rock-salt SrSe in Fm-3m, +3% biaxial strain in the (001) plane
functional: WC
energy relative to the unstrained cell: 17.56 meV/atom
mean in-plane stress, positive in tension: 2.891 GPa

GaAlSb2 in C222
functional: PBE
density of states within about 0.2 eV of the Fermi level: 0.368 states/eV per atom
mean Fermi velocity: 10.21 10⁵ m/s

anatase TiO₂ in I4₁/amd, 7.5 GPa
functional: revPBE
computed band gap: 2.10 eV
expt.: TiO2 (anatase, I41/amd) at ambient pressure: band gap 3.2 eV (bulk value)

gold sulfide Au₂S in Pn3̄m
functional: PBE
volume: 25.7 Å³/atom
expt.: volume 21.09 Å³/atom (diffraction)

cristobalite-like BPO₄, +1.5% (001) biaxial strain
functional: optB86b-vdW
remark: doubtful
hole mass (harmonic mean over directions): 2.843 m_e

indium aluminum antimonide InAl₂Sb₃ in P3m1
functional: PBEsol
mean electron mass: 0.05 m_e

rubidium potassium fluoride RbK₃F₄ in Pm3̄m
functional: PBEsol
density: 2.967 g/cm³
mean distance to the nearest neighbour: 2.692 Å
lattice constant a: 5.383 Å
mean distance from K to its 6 nearest neighbours: 2.692 Å
mean distance from Rb to its 6 nearest neighbours: 2.692 Å

intermetallic WMoCuAl₅ in P4/mmm
functional: PBE
density of states within about 0.2 eV of the Fermi level: 0.123 states/eV per atom

beta-cristobalite SiO₂ in I4̄2d
functional: PBE
hole mass (harmonic mean over directions): 3.271 m_e

NbSiC₂ in P4̄m2
functional: PET-OMAD-S (machine-learned potential)
volume: 12.2 Å³/atom

GaAl2AsN4 in I-42m
functional: AM05
density of states within about 0.2 eV of the Fermi level: 0.112 states/eV per atom

Cu3Au-type HfRh₃
functional: PBEsol
volume: 14.8 Å³/atom
expt.: volume 14.96 Å³/atom (diffraction)